Calculated properties

Within PBEsol, sodium thallide [No. 227] is found to have a lattice parameter a of 7.480 Å. As measured, it has a = 7.462 Å (diffraction). Ta2YLaO8 [No. 3] was studied in PBEsol, where its calculated E_g equals 3.90 eV. The (010) surface of VTiSi2 [No. 65] (t_film = 6.3 Å) was studied in PBEsol, where its workfunction equals 3.91 eV. Within LDA, neutral O_{i} in GeSi5 [No. 8] (36-atom host supercell) is found to have a calculated largest energy gap near the Fermi level of 0.360 eV and a calculated energy gap between occupied and unoccupied states of 0.360 eV. A 2D form of Ge4H (outermost H replaced by Cl) was studied in HSE06, where its VBM depth below vacuum equals 6.20 eV. Within rVV10, ordered WTaS1.5Te2Se0.5 [No. 156] is found to have a formation energy per atom of -0.42 eV/atom. Neutral v_{Al} (site 2 of 3) in Al3ScO6 [No. 146] (40-atom cell, chemical potentials of the pure elements) was studied in optB86b-vdW (remark: doubtful: it includes the strain energy of another functional's geometry), where its defect formation energy equals 11.80 eV. Within HSE06@PBE, H substituting for O (next to 2 Ca and 2 Hf) in CaHf2O5 [Cmcm] (1 in 20) is found to have a calculated largest energy gap near the Fermi level of 5.121 eV, a calculated energy gap between occupied and unoccupied states of 0.876 eV, a total magnetic moment per cell of 1 Bohr magnetons and a largest single-site spin moment (m_max) of 0.119 Bohr magnetons. Neutral F_{i} in B2 cesium chloride (32-atom host supercell) was studied in HSE06@PBE, where its calculated largest energy gap near the Fermi level equals 4.533 eV, its calculated energy gap between occupied and unoccupied states equals 1.891 eV, its total magnetic moment per cell equals 1 Bohr magnetons and its largest single-site spin moment (m_max) equals 0.295 Bohr magnetons. In experiments on undoped CsCl (Pm-3m), the band gap is 8.3 eV. The (110) surface of AlGaCu [No. 216] (t_film = 6.1 Å) was studied in PBE+D4 (remark: doubtful: it includes the strain energy of another functional's geometry), where its surface energy σ equals 1.48 J/m². Within rev-vdW-DF2, a 2D form of ZrHf2Se6 [No. 12] (2 layers thick) is found to have an EA of 5.33 eV. NaLiSe [F-43m] was studied in LDA (remark: doubtful: it includes the strain energy of another functional's geometry), where its formation energy per atom equals -1.18 eV/atom. Within PBE, the (110) surface of CuAl [P4/mmm] (4.1 Å film) is found to have a workfunction of 4.32 eV. Within PBE, Cd3SSeTe [Imm2] is found to have a calculated E_g of 0.46 eV. The (110) surface of KNaGeF6 [F-43m] (11.7 Å film) was studied in PBE, where its EA equals 3.07 eV. Within MEAM (force field), FeCr [No. 221] is found to have an enthalpy of mixing ΔH_mix with respect to pure Im-3m chromium and Im-3m iron of 97.00 meV per atom. A neutral Sn-on-Co antisite in Heusler TiCo2Sn [Fm-3m] (32-atom cell, from the pure elements) was studied in r2SCAN+rVV10 (remark: doubtful: it includes the strain energy of another functional's geometry), where its defect formation energy equals 4.07 eV. Neutral H_{i} in Ca3GeO [No. 74] (30-atom cell, chemical potentials of the pure elements) was studied in PBEsol, where its defect formation energy equals 0.45 eV. ordered Mg0.25Zn0.75I2 [No. 164] was studied in rev-vdW-DF2, where its m_e* equals 0.50 m₀. Bi4AsTe4Cl [No. 12] was studied in MACE-MPA-0+D3(BJ) (machine-learned potential), where its Hill shear modulus equals 15.01 GPa, its E_Hill equals 39.64 GPa and its ν_VRH equals 0.320. Within PBE, Bi2TaSbO8 [Immm] is found to have a Hill shear modulus of 58.90 GPa, an E_Hill of 155.8 GPa, a highest Γ-point phonon frequency of the simulation cell of 703.7 cm-1, a ν_VRH of 0.322, a longitudinal acoustic velocity (polycrystalline average) of 5.294 km s⁻¹ and a polycrystalline transverse sound velocity of 2.711 km s⁻¹. Within PBE+D3(BJ), a 2D form of WSSe [No. 160] (1-layer) (remark: doubtful) is found to have an EA of 3.94 eV. The (110) surface of rock-salt AgCl [Fm-3m] (21.2 Å film) was studied in PBE, where its calculated minimum direct band gap equals 0.987 eV. When bulk AgCl (Fm-3m) is measured, the smallest direct gap is 5.15 eV. Within PBEsol, hexagonal zinc sulphide is found to have a volume per atom of 19.2 Å³ per atom. As measured, it has a volume of 19.81 Å³/atom (diffraction).